Simulation summary

RbCa(O2)3 (Pm-3)
functional: r²SCAN
volume: 14.2 Å³ per atom

Cs2 Mn2 O5 (I213)
functional: r2SCAN+U
magnetic moment: 0.67 μB per atom

Cl6 Na1 Tl2 Y1 (R-3)
functional: r2SCAN+rVV10
magnetic moment: 0.00 μB per atom

H4 N2 Sr2 (Imm2)
functional: r²SCAN
formation energy: -0.65 eV per atom

Rb3(OH)3·2H2O (Pm)
functional: r2SCAN+rVV10
formation energy: -1.34 eV per atom

Al4 Ho1 (Imma)
functional: GGA-PBE
formation energy: -0.33 eV per atom

CsBrF6 (R-3)
functional: r²SCAN
formation energy: -1.59 eV per atom

CaSO4 (Cmce)
functional: r²SCAN
volume: 12.5 Å³ per atom
expt.: CaSO4 (Cmcm): volume = 12.72 Å³/atom (diffraction)

Cr3 O8 W1 (Immm)
functional: r2SCAN+U
largest atomic moment: 2.29 μB
magnetisation: 0.76 T
size of the spin polarisation at Fermi level: 100 %
lead of parallel spins over the best other order: 4.8 meV per magnetic atom

Ba4 Cu3 O8 Tl1 (P4/mnc)
functional: r²SCAN
largest altermagnetic splitting: 0.12 eV
mean altermagnetic splitting: 0.014 eV
lead of the best altermagnetic order over the best other: 9.7 meV per magnetic atom

O2 Pt1 Zn1 (P42/mmc)
functional: r²SCAN
density: 9.80 g/cm³
energy above competing phases: 98 meV/atom
cohesive energy: 4.19 eV/atom

O11 V2 Zr4 (C2/m)
functional: GGA-PBE
volume: 13.3 Å³ per atom